DFT results

## graphite (C) in P6$_{3}$/mmc, +2.25% shear strain between [1-100] and [11-20]
rVV10 results
average nearest-neighbor distance: 1.416 Å
shortest C nearest-neighbour distance: 1.416 Å
maximum first-shell C–neighbour separation r$_{max}$: 1.436 Å

## Zn3SSeTe in Cm, -2.4% uniaxial strain along [010]
GGA-PBE results
lattice parameter a: 13.58 Å
b: 3.993 Å
unit-cell parameter c: 5.835 Å
density ρ: 5.054 g/cm3
average nearest-neighbor distance: 2.428 Å
shortest Zn nearest-neighbour distance: 2.362 Å

## BrNTi$_{2}$ in P$\bar{6}$m2
PET-OMat-S (machine-learned potential) results
formation energy per atom: -0.92 eV atom⁻¹

## Yb in Fm$\bar{3}$m
DFT-LDA results
density of states within about 0.2 eV of the Fermi energy: 0.591 states/eV per atom
average band velocity magnitude at E$_{F}$: 2.784 10⁵ m/s
ΔE vs. BCC: 7.12 meV per atom

## LiS$_{2}$Sb in C2/c
GGA-PBEsol results
shortest Li–X distance (X any atom): 2.668 Å

## GeS, nanosheet, +1.2% uniaxial strain in its plane, at right angles to a shortest lattice vector
HSEsol results
VBM depth below vacuum: 4.93 eV

## InAlPSb in Pmm2
GGA-PBE results
remark: doubtful: it includes the strain energy of another functional's geometry
formation energy per atom: 0.16 eV atom⁻¹

## Al2B2N3Sb in Amm2
PET-OMAD-S (machine-learned potential) results
lowest zone-centre optic mode frequency (negative when imaginary): -148.3 cm-1

## S$_{3}$W in Pm$\bar{3}$m
GGA-PBEsol results
theoretical energy gap: 0.00 eV

## Cr$_{2}$N$_{3}$Ta$_{4}$ in C2/m
GGA-PBEsol results
formation energy per atom: -0.84 eV atom⁻¹

## SSeZn$_{2}$ in R3m
PW91 results
C$_{33}$: 125.6 GPa
C$_{44}$: 28.23 GPa
Hill-averaged Poisson ratio: 0.310
longitudinal sound velocity v$_{l}$ (polycrystalline): 4.864 km/s
transverse wave speed c$_{T}$ in a polycrystalline solid: 2.552 km/s
θ$_{D}$ from elastic constants: 302.4 K

## perovskite potassium zinc fluoride
GGA-PBE results
remark: doubtful
harmonic average of the effective mass of holes over crystal directions: 1.264 m_0

## PtNi3Sn4 in R3m
RPBE results
density of states within about 0.2 eV of the Fermi energy: 0.433 states/eV per atom

## Mg$_{3}$O$_{4}$Zn in P4/mmm
PBE0 results
theoretical energy gap: 5.19 eV

## cubic AlLaO$_{3}$, -3% uniaxial strain along [001], other dimensions held
PBEsol+D4 results
E$_{strained}$ − E$_{unstrained}$: 12.18 meV per atom
uniaxial stress (tension positive): -12.83 GPa

## B$_{2}$Ga$_{2}$N$_{3}$P in P3m1
DFT-LDA results
remark: doubtful: it includes the strain energy of another functional's geometry
formation energy per atom: -0.45 eV atom⁻¹

## AlGa$_{5}$N$_{6}$ in R3
GGA-PBEsol results
V/N: 11.2 Å³/atom

## Cd$_{6}$MgO$_{7}$ in C2/m
DFT-LDA results
V/N: 12.1 Å³/atom

## PbCdSe2 in P3m1
HSE06@PBE results
theoretical energy gap: 1.52 eV

## C$_{3}$Ta$_{2}$V in I4/mmm
GGA-PBE results
density of states within about 0.2 eV of the Fermi energy: 0.408 states/eV per atom

## Rb2Ni3S4 in Fmmm, -0.75% uniaxial strain along [010]
vdW-DF-cx results
theoretical minimum direct energy gap: 0.769 eV

## wüstite (FeO)
GGA-PBEsol results
V/N: 9.5 Å³/atom
experiment: volume = 10.12 Å³/atom (298 K, diffraction)

## CdCl$_{2}$ in R$\bar{3}$m
rev-vdW-DF2 results
density ρ: 4.055 g/cm3
average nearest-neighbor distance: 2.657 Å
lattice parameter a: 3.858 Å
unit-cell parameter c: 17.47 Å
mean Cd-site bond distance (CN = 6): 2.657 Å
experiment: density = 4.047 g/cm³ (hexagonal, 298 K), a = 3.854, c = 17.46 Å (hexagonal)

## MoNbS$_{6}$W in Cm, -3% biaxial strain in the (010) plane
DFT-LDA results
density of states within about 0.2 eV of the Fermi energy: 0.327 states/eV per atom

## δ-CsI$_{3}$Pb in Pnma, +3.6% shear strain between [001] and [010]
GGA-PBEsol results
average nearest-neighbor distance: 3.284 Å
shortest I nearest-neighbour distance: 3.079 Å
maximum first-shell I–neighbour separation r$_{max}$: 3.334 Å

## AgCoCu$_{6}$ in P4/mmm, -3% biaxial strain in the (001) plane
GGA-PBEsol results
density of states within about 0.2 eV of the Fermi energy: 0.631 states/eV per atom
electron spin polarization in an energy window around E$_{F}$: -62.49 %
largest atomic spin magnetic moment: 1.327 μ_B

## ZrGe2S2O4 in P1
SevenNet-l3i5 (machine-learned potential) results
bulk modulus K: 35 GPa

## As2O3 in P-3m1
HSE06@PBE results
theoretical minimum direct energy gap: 2.607 eV
experiment: As2O3 (monoclinic, P21/c): band gap = 4.0 eV

## Ag$_{2}$Nb$_{2}$O$_{3}$Se$_{3}$ in R3, at 4 GPa
GGA-PBE results
volume strain ε$_{V}$: -5.493 %

## Rb2SBr3I3 in R3m, +4.5% shear strain between [0001] and [1-100]
PET-OMat-S+D3(BJ) (machine-learned potential) results
E$_{strained}$ − E$_{unstrained}$: 1.369 meV per atom
tangential stress: 0.298 GPa

## Cu$_{2}$NiZn in P4/mmm, +0.8% biaxial strain in the (001) plane
CHGNet 0.3.0 (machine-learned potential) results
E$_{strained}$ − E$_{unstrained}$: 0.549 meV per atom
average in-plane normal stress (+ tensile, − compressive): 0.863 GPa

## Cu$_{2}$InO$_{4}$Sc in C2/m, +0.75% uniaxial strain along [001]
GGA-PBEsol results
E$_{strained}$ − E$_{unstrained}$: 0.250 meV per atom
uniaxial stress (tension positive): 1.003 GPa